First-principles data

formula, space group, system, method, remark, result, measured
Ta8Fe, R-3, -, r2SCAN meta-GGA, -, calculated VBM–CBM gap 0.00 eV, -
MgAsS3, C2/m, -, "derived from HSE06, and from the study of self-trapping (r2SCAN+rVV10, with the carrier's self-interaction removed), with any spin-orbit correction", -, calculated E_g (incl. any SOC shift) − STH level depth 2.65 eV, -
Mg2ZnO3, I4/mmm, -, r2SCAN meta-GGA, or more, hole effective mass in the heaviest direction 50 m0, -
MnVO4, Imma, -, r2SCAN meta-GGA, -, modulus of rigidity (G) 76 GPa; elastic modulus 189 GPa, -
WCd11As24, C222, -, r2SCAN+rVV10, -, formation energy from the elements -0.02 eV atom⁻¹, -
inverse spinel Zn2SnO4, P4122, "put: acceptor, on: cation, density: saturated, kelvin: 300, level: hse06-edges", "py-sc-fermi, on r2SCAN's energies with HSE06's band edges", -, base-10 logarithm of the hole carrier concentration per cubic centimeter at 300 K 0.60; log10 of the dissolved acceptor concentration in cm⁻³ 19.2; Fermi energy E_F above the valence band maximum at 300 K 1.21 eV, -
CaPdCu, Pnma, (101) face, the study of adsorption in HSE06 (starting from r2SCAN's structures), -, energy of hydrogen adsorption with the Heyd–Scuseria–Ernzerhof (HSE06) functional -0.361 eV; CO adsorption energy (HSE06) -1.11 eV; HSE06 adsorption energy of H relative to that of CO 0.75 eV, -
3R-MoS2, -, -, HSE06+D3, -, atomic volume 16.6 Å³ per atom, volume = 17.73 Å³/atom (diffraction)
AgGePS, Pca21, -, r2SCAN+rVV10, -, atomic volume 21.2 Å³ per atom, -
Ti2C, Fd-3m, -, r2SCAN meta-GGA, -, formation energy from the elements -0.75 eV atom⁻¹, -
portlandite Ca(OH)2, -, -, HSE06 hybrid DFT, -, calculated VBM–CBM gap 6.13 eV, -
Y6BiSe3, P21/m, -, r2SCAN meta-GGA, -, lowest formation energy of an A_B + B_A antisite defect pair 3.59 eV, -
ordered Mg0.75Zn0.25Se, P-43m, -, HSE06 hybrid DFT, -, magnetization M 0.00 μB per atom, -
BaSr2Y2Cu2PtO10, Cm, -, r2SCAN+rVV10, -, density 6.60 g/cm3; energy relative to competing phases 13 meV atom⁻¹; cohesive energy E_c 5.66 eV atom⁻¹, -
YPt2Al2, I4/mmm, -, r2SCAN meta-GGA, -, modulus of rigidity (G) 29 GPa; elastic modulus 80 GPa, -
Sc4S, R-3m, (0001) face, r2SCAN+rVV10, -, surface energy per unit area 1.25 J/m^2, -